Compound  Symmetry  Case  Theory  Remark  Maximum zone-center phonon frequency (no LO-TO splitting) [cm-1]  measured
CaMgZn4As4  P2/m  +1.5% shear strain between [100] and [010]  PET-MAD-S 1.6+D3(BJ) (machine-learned potential)  without LO-TO splitting  235  -
hexagonal-diamond germanium  P6$_3$/mmc, No. 194  -  r²SCAN  without LO-TO splitting  297  highest zone-centre phonon = 299 cm⁻¹ (4-layer polytype, powder, Raman)
matlockite-type BaFI  -  uniaxial strain ∥ [100]: -0.8%  GGA-PBEsol  without LO-TO splitting  245  -
HfMoN2  P-3m1  -  PET-OMat-S (machine-learned potential)  without LO-TO splitting  509  -
SnGeSi2O8  Cmmm  -  MACE-MPA-0 (machine-learned potential)  without LO-TO splitting  870  -
orthorhombic PtPb$_4$ intermetallic  Ccce, No. 68  -  MACE-MPA-0 (machine-learned potential)  without LO-TO splitting  96  -
tetragonal magnesium thallium arsenide Mg$_2$Tl$_3$As$_3$  P4mm, No. 99  -  MACE-MPA-0 (machine-learned potential)  doubtful: it relaxed to a cell whose proportions differ from the given one's by over 8%; without LO-TO splitting  208  -
hcp cadmium  -  -  LDA  without LO-TO splitting  112  -
orthorhombic TiMoAl$_4$ intermetallic  Amm2, No. 38  -  PET-OMAD-S (machine-learned potential)  without LO-TO splitting  367  -
rhombohedral WTiCSi  R3m, No. 160  -  PET-OMAD-S (machine-learned potential)  without LO-TO splitting  706  -
zinc-blende iron mononitride  F$\bar{4}$3m, No. 216  (001) in-plane biaxial strain of +1.5%  r²SCAN  without LO-TO splitting  654  -
hexagonal Li$_3$Cl$_2$Br  P$\bar{6}$m2, No. 187  -  revPBE+D3(BJ)  without LO-TO splitting  461  -